Calculated properties

orthorhombic BaI2
functional: HSEsol
lattice constant a: 8.781 Å
lattice constant b: 5.281 Å
lattice constant c: 10.591 Å
observed: a = 8.922, b = 5.304, c = 10.695 Å (quoted from Brackett et al., on the paper's own axes)

cubic BaF2
functional: r2SCAN-L
lattice constant a: 6.187 Å
observed: a = 6.2 Å (cF12)

FeI2 (P-3m1)
functional: rVV10
lattice constant a: 4.043 Å
lattice constant c: 6.679 Å
observed: a = 4.03 Å

orthorhombic PbHfO3 (Pbam)
functional: r2SCAN
lattice constant a: 5.861 Å
lattice constant b: 11.726 Å
lattice constant c: 8.186 Å
observed: a = 5.84, b = 11.706, c = 8.175 Å (powder neutron diffraction, on the paper's own axes)